RbNbO3 (No. 227) by r2SCAN => V/N 15.3 Å^3/atom; vs observed: RbNbO3 (P-1): volume 17.27 Å³/atom (diffraction)
Ba2Mn2Ni8Be5SiAs4 (I4/mmm) by r2SCAN => G 49 GPa, Young's modulus of elasticity 125 GPa
RbNdTa2O6 (No. 6) by r2SCAN => ρ 7.55 g/cm3, energy above the lowest-energy combination of other phases 87 meV atom⁻¹, total density of states (TDOS) at EF 0.10 per eV per atom
TiVO4 (No. 10) by r2SCAN+U => G 58 GPa, Young's modulus of elasticity 158 GPa
Zn2Nb2Se5 (No. 12) by r2SCAN+rVV10 => ρ 6.23 g/cm3, energy above the lowest-energy combination of other phases 203 meV atom⁻¹, cohesion energy 4.13 eV/atom, total density of states (TDOS) at EF 0.27 per eV per atom
AcRhO3 (No. 62) by r2SCAN => net magnetization 0.00 μB per atom
GdLuO3 (No. 62) by HSE06 => calculated band gap Eg 6.08 eV
BaO (No. 129) by r2SCAN => net magnetization 0.00 μB per atom
AlSnTaO6 (No. 18) by r2SCAN+rVV10 => calculated minimum direct band gap 2.75 eV
BaV2O2F8 (P-1) by HSE06 => V/N 17.1 Å^3/atom
Y2ZnRuO6 (No. 14) by r2SCAN (remark: the magnetic order is undecided) => net magnetization 0.00 μB per atom
Pd3Au5 (No. 187) by a learned potential, Reuss's bound at 300 K, on a structure that the potential relaxed and DFT didn't => Reuss-averaged bulk modulus BR at 300 K (ML potential) 175.2 GPa
Heusler Pd2TiSn (Fm-3m), double counting: fixed, bands: pbesol, kelvin: 600 by PBEsol+DMFT at 600 K with a fixed double counting, paramagnetic => calculated paramagnetic-phase band gap from dynamical mean-field theory 0.0 eV, m*/m_band (DMFT) 1.24, Sommerfeld parameter γ per f.u. in dynamical mean-field theory (DMFT) 6.3 mJ/(mol K²), largest long-time local moment (z component, paramagnetic DMFT) 0.24 Bohr magnetons, max. local √⟨m_z²⟩ (DMFT) 1.64 Bohr magnetons
SrPtH3 (No. 139) by a learned potential, on a structure that the potential relaxed and DFT didn't => mean atomic volume of the structure optimised with a machine-learned potential and not with DFT 11.45 Å^3/atom, energy of formation ΔEf from a machine-learned interatomic potential at the geometry optimized with that potential rather than DFT -0.534 eV/atom, ΔE_MLIP vs. competing phases (MLIP-relaxed, not DFT-relaxed) 57 meV atom⁻¹
KP3I4 (P-1) by r2SCAN+rVV10 => net magnetization 0.00 μB per atom
C3O6 (No. 92) by HSE06 => calculated minimum direct band gap 7.03 eV
WFe3Pd4 (No. 139) by r2SCAN with spin-orbit coupling, self-consistent => MCA constant K from self-consistent r2SCAN calculations -1.09 MJ/m³, MAE per magnetic atom (r2SCAN, self-consistent) -0.254 meV
Y2NiSiO6 (P21/c) by r2SCAN+U => ρ 4.58 g/cm3, energy above the lowest-energy combination of other phases 87 meV atom⁻¹
Be4Ni3Al5O16 (P-1) by HSE06 => ΔHf -2.51 eV/atom
PtIr2O6 (No. 10) by r2SCAN => ρ 11.69 g/cm3, energy above the lowest-energy combination of other phases 9 meV atom⁻¹, cohesion energy 4.94 eV/atom, total density of states (TDOS) at EF 0.34 per eV per atom
Mn2RhIr (No. 65) by r2SCAN => G 124 GPa, Young's modulus of elasticity 307 GPa
BaHfAg4 (No. 51) by r2SCAN => V/N 24.4 Å^3/atom
MnFe3N4 (No. 121) by r2SCAN => incompressibility 159 GPa
Mo3As5 (No. 12) by r2SCAN+rVV10 => ΔHf -0.26 eV/atom
h-BN (No. 194) by r2SCAN+rVV10 => net magnetization 0.00 μB per atom
Al2ZrN3 (No. 160) by r2SCAN => ΔHf -1.63 eV/atom
MgFeGeVO6 (No. 1) by r2SCAN+U => net magnetization 0.00 μB per atom
tetragonal Fe2B, partner: Zn(0001) by a learned potential, on a structure that it relaxed and DFT didn't => interfacial work of adhesion to (0001)-oriented zinc, with both relaxation and energies from an ML potential rather than DFT 2.66 J/m2
PrCd3 (No. 225) by r2SCAN (remark: 4f moments left out) => net magnetization 0.00 μB per atom
MgRu2O5 (Pmn21) by r2SCAN => net magnetization 0.00 μB per atom
CdAl2SnAs4 (No. 31) by r2SCAN+rVV10 => ΔHf -0.38 eV/atom
SrBiCdFeO6 (No. 7) by r2SCAN+U => ρ 7.32 g/cm3, energy above the lowest-energy combination of other phases 37 meV atom⁻¹